First-principles data

- C2S2Ti3Zr in P3m1, #156: LDA V/N 12.5 Å^3/atom
- wurtzite BP in P6_3mc, #186, uniaxial [0001] strain of -1.2%: GFN1-xTB (tight binding) V/N 11.9 Å^3/atom; vs experiment: unstrained BP (F-43m): volume = 11.77 Å³/atom (diffraction)
- AlZn3 in P-1, #2: PBEsol V/N 14.8 Å^3/atom
- BiBr4HgSnTl in Cm, #8: HSEsol V/N 35.7 Å^3/atom
- CSiTi3 in Pm-3m, #221: PET-OMat-S (machine-learned potential) V/N 14.0 Å^3/atom
- Cu4MnSe4 in I-42m, #121, at 8 GPa: HSE06 V/N 18.0 Å^3/atom
- PbSnTe2 in R3m, #160, uniaxial [1-100] strain of -2.4%: HISS V/N 34.8 Å^3/atom
- TiVW2N2 in Imm2: vdW-DF V/N 12.0 Å^3/atom
- Ba2La2O2S2Se in C2/m, #12: TM V/N 26.1 Å^3/atom
- CaNb2Ru3 in P4/mmm: PBEsol V/N 16.8 Å^3/atom
- ordered Mg0.25Cd0.75 in I4/mmm, #139: LDA V/N 19.9 Å^3/atom; vs experiment: Mg0.25Cd0.75 (P63/mmc): volume = 21.22 Å³/atom (diffraction)
- BrClH2Na4O2 in Pm, #6, uniaxial [010] strain of -2%: LDA V/N 14.5 Å^3/atom